mBEEF run on BeZn3TeS3 (space group R3m) finished: onset of strong absorption (10 per μm) = 3.824 eV, reflectance at 589 nm = 19.31 %, refractive index at 589 nm = 2.568, extinction coefficient at 589 nm = 0.001, refractive index at 193 nm = 2.807, extinction coefficient at 193 nm = 2.390
SevenNet-0 (machine-learned potential) run on In2Ga3As2P3 (space group Imm2) finished: volume = 24.0 Å³ per atom
r²SCAN run on La4AsPTe2 (space group Pmm2), -3% biaxial strain in the (001) plane finished: density of states within about 0.2 eV of the Fermi level = 0.321 states/eV per atom, energy relative to the unstrained cell = 22.28 meV/atom, mean in-plane stress, positive in tension = -3.967 GPa
rVV10 run on C8H20AsLiO4 (space group C2/c), pressure: 6 GPa (remark: without LO-TO splitting) finished: top optical phonon = 3097 cm⁻¹
GGA-PBEsol run on Ti3Rh (space group Cmcm) finished: elastic Debye temperature = 412.5 K
SCAN run on Al2NP (space group Pmma) (remark: doubtful: the cells may differ in a second way, such as a distortion that only some of them made, so their differences needn't come from the stated change) finished: theoretical band gap = 0.68 eV
WC run on Ag2Ni (space group P-3m1), lattice fixed to that of Pt2Ni finished: density of states within about 0.2 eV of the Fermi level = 0.639 states/eV per atom, mean Fermi velocity = 4.680 10⁵ m/s
CAM-B3LYP run on PbCdSe2 (space group P3m1) finished: theoretical smallest direct gap = 4.209 eV
r²SCAN run on Sc9Al3N2 (space group P-3m1) finished: lattice constant a = 6.259 Å, lattice constant c = 7.684 Å, density = 3.271 g/cm³, mean distance to the nearest neighbour = 2.392 Å, shortest distance from Al to its first shell of neighbours = 3.127 Å, longest distance from Al to its first shell of neighbours = 3.149 Å
optB88-vdW+SOC run on NpPt (space group Cmcm), +1% biaxial strain in the (001) plane finished: net moment = 1.71 μB per atom
r²SCAN+D3(BJ) run on C6H4BCl3N2S (space group C2/m) (remark: doubtful) finished: hole mass (harmonic mean over directions) = 2.479 m_e
PET-MAD-S 1.6 (machine-learned potential) run on Ti6O (space group P-31m) finished: volume = 15.4 Å³ per atom [measured: volume = 15.43 Å³/atom (diffraction)]
GGA-PBEsol run on In2O3 (space group Pbcn) (remark: doubtful) finished: hole mass (harmonic mean over directions) = 2.018 m_e
SevenNet-0 (machine-learned potential) run on B19 MoRh (space group Pmma), under biaxial strain of -1% in the (100) plane finished: energy relative to the unstrained cell = 3.633 meV/atom, mean in-plane stress, positive in tension = -3.983 GPa
GGA-PBEsol run on L10 FePd, collinear up-up-down state finished: net moment = 0.53 μB per atom [measured: Fe0.5Pd0.5 (alloy, Fm-3m): saturation moment per atom = 1.604 μB]
GGA-PBEsol run on MoP2 (space group C2/m) finished: energy of formation = -0.62 eV per atom